DFT results

With r²SCAN, we obtain for Nb2BiYO8 (I-4) a hole effective mass (harmonic mean over directions) of 1.590 m₀ and a ΔH_mix relative to BiNbO4 (I41/a) and YNbO4 (I41/a) of 4.060 meV/atom. Calculations on In4CuAu (P4/mmm) with GGA-PBEsol yield a bulk modulus B of 70 GPa. Measurements on RhNb (Pmma) find a volume of 15.25 Å³/atom (diffraction). With GGA-PBEsol, we obtain for RhNb (Pmma) a mean atomic volume of 15.4 Å³/atom. Calculations on the (001) face of BiAu (Fddd) (11.6 Å slab) with r2SCAN+SOC (remark: doubtful: it includes the strain energy of another functional's geometry) yield a surface energy of 0.31 J/m². With r2SCAN+D3(BJ), we obtain for I replacing Se (next to 3 Hf) in TiHf3Se6Te2 (P2/m) (1-in-24 replacement) a lattice parameter a of 6.519 Å, a lattice constant b of 3.751 Å, a lattice parameter c of 12.72 Å, an avg. dopant–NN distance (3 neighbors) of 2.964 Å and a change in cell volume per atom of 0.494 %. With vdW-DF3-opt2, we obtain for B replacing Si (site 8 of 9) in ordered Sn0.375Ge0.0625Si0.5625 (Cm) (1-in-27 replacement) (remark: doubtful: it includes the strain energy of another functional's geometry) a substitution energy E_sub of 1.09 eV. With r²SCAN, we obtain for a neutral Ru-on-Al antisite (8-fold site) in RuFe2Al3 (P4/mmm) (24-atom cell) a density of states within about 0.4 eV of the Fermi energy of 0.612 states/eV per atom, a spin polarization near the Fermi level of -47.51 %, a net spin magnetisation per cell of 18.83 μB and a max. atomic spin moment ms of 2.372 μB. Calculations on MgPtPd4 (Cmmm) with EAM (force field) yield a mean atomic volume of 15.5 Å³/atom. With GAM, we obtain for the (100) face of Zn4Pt2Sr (P42/mnm) (11.5 Å slab) (remark: doubtful: it includes the strain energy of another functional's geometry) a surface energy of 1.12 J/m². Calculations on Cu3Ru2NiCo (Imm2) with PBEsol+DMFT yield a largest persistent d-electron local moment in the paramagnet of 0.635 μB, a maximum equal-time d-shell moment of 1.590 μB and a ratio of the quasiparticle effective mass to the band mass of 1.573. Calculations on C substituting for P in B4N3P (Amm2) (1 in 8) with HSE (remark: doubtful: it includes the strain energy of another functional's geometry) yield a substitution energy E_sub of -2.77 eV. With r2SCAN+SOC, we obtain for the (110) face of ordered W0.4Mo0.6 (I4/mmm) (6.7 Å slab) a WF of 4.81 eV. With BEEF-vdW, we obtain for a neutral vacancy on the Ir sublattice (10-fold site) in GaIr4Y4 (C2/m) (27-atom host supercell) a density of states within about 0.4 eV of the Fermi energy of 0.605 states/eV per atom. With GGA-PBEsol, we obtain for Y17SbB36 (R-3m) a density of states within about 0.4 eV of the Fermi energy of 0.306 states/eV per atom. Calculations on a (010)-oriented slab of dicalcium manganate (thickness: approx. 14 Å, indexing: ordered cell, substitution: Pb for outermost Ca) with LDA yield an E_vac − E_CBM of 4.18 eV. Calculations on the (010) face of SnSrS2 (P21/m) (6.2 Å slab) with PBEsol+D3(BJ) yield an IP of 4.13 eV.